DFT results

hybrid DFT (HSE06) run on monoclinic TiS2 (space group #12) finished: calculated band gap = 0.76 eV; vs experiment: TiS2 (P-3m1): band gap = 0.3 eV (give or take 0.1, an indirect gap, at an unstated temperature, by angle-resolved photoemission, on a nearly stoichiometric sample)
DFT-LDA run on cubic NiAlIn (space group #216) finished: calculated band gap = 0.00 eV
hybrid DFT (HSE06) run on monoclinic CsAgCdO2 (space group #12) finished: calculated band gap = 2.32 eV
HSE03+SOC run on Ba2Mg3Ag (space group R-3m) finished: calculated band gap = 0.00 eV
hybrid DFT (HSE06) run on monoclinic In2TaNbO8 (space group #3), -1.5% biaxial strain in the (010) plane finished: calculated band gap = 5.07 eV
TASK run on tetragonal Hf4RhIn (space group #123), -2.4% biaxial strain in the (001) plane finished: calculated band gap = 0.00 eV
hybrid DFT (HSE06) run on tetragonal Zr3RuCd2 (space group #123), on the lattice of Ti3RuCd2 finished: calculated band gap = 0.00 eV
hybrid DFT (HSE06) run on trigonal RbAu3S2 (space group #164) finished: calculated band gap = 2.90 eV
PBEsol0 run on Cs2SrMg2S4 (space group C2/m) finished: calculated band gap = 4.31 eV
DFT (PBEsol) run on CsAgF5 (space group C2/m), on the lattice of FrAgF5 finished: calculated band gap = 0.00 eV
DFT (PBEsol) run on triclinic SrHfSe3 (space group #2) finished: calculated band gap = 0.16 eV
DFT (PBEsol) run on NbRuRhAl (space group I-4m2), on the lattice of NbRuNiAl finished: calculated band gap = 0.00 eV
evGW0@PBEsol run on rhombohedral CsSnF3 (space group #161) finished: calculated band gap = 6.38 eV
hybrid DFT (HSE06) run on monoclinic MgCd2SeTe2 (space group #8), at 4 GPa finished: calculated band gap = 2.17 eV
hybrid DFT (HSE06) run on rhombohedral LaCa (space group #166) finished: calculated band gap = 0.00 eV
EV93 run on monoclinic RbAgTl2BrCl3 (space group #6), on the lattice of RbKTl2BrCl3 finished: calculated band gap = 3.03 eV